Ti2TaNbN4 (R3m), -0.8% biaxial strain in the (0001) plane; PET-OMAD-S (machine-learned potential); volume per atom 10 Å3/atom
tetragonal Pb2HfTiO6 (P4/mmm), at 15 GPa; PBEsol; volume per atom 12 Å3/atom
cubic Na4BrCl3 (Pm-3m), +3% biaxial strain in the (001) plane; r2SCAN+D3(BJ); volume per atom 24 Å3/atom
rhombohedral KRbCu2O3 (R-3m), at 3 GPa; r2SCAN; volume per atom 21 Å3/atom
tetragonal RhNiAl2 (P4/mmm), -1.2% biaxial strain in the (001) plane; RPBE; volume per atom 13 Å3/atom
monoclinic Sc2Ga2Al3N7 (Cm), -1.2% biaxial strain in the (001) plane; PET-OMAD-S+D3(BJ) (machine-learned potential); volume per atom 9 Å3/atom
α-berlinite (aluminium orthophosphate), at 10 GPa; MACE-MPA-0+D3(BJ) (machine-learned potential); volume per atom 11 Å3/atom [observed: AlPO4 (P3121) at ambient pressure: volume 12.89 Å³/atom (diffraction)]
trigonal cesium scandium double molybdate (P-3m1), +1% uniaxial strain along [1-100]; r2SCAN; volume per atom 20 Å3/atom